crystal	symmetry	case	functional	result	observed
TiAg	No. 123	-	r²SCAN	V/N 16.8 Å³/atom	volume = 17.17 Å³/atom (diffraction)
TiPt2Se6	No. 12	on the lattice of ZrPt2Se6	mTASK	calculated band gap 0.83 eV	-
Ti4InN2S	No. 187	+2.4% biaxial strain in the (11-20) plane	MVS	electronic density of states near the Fermi level (within about 0.2 eV) 0.529 states/eV per atom	-
BaRhO6I	No. 149	at 5 GPa	DD-r²SCANH	calculated band gap 4.54 eV	-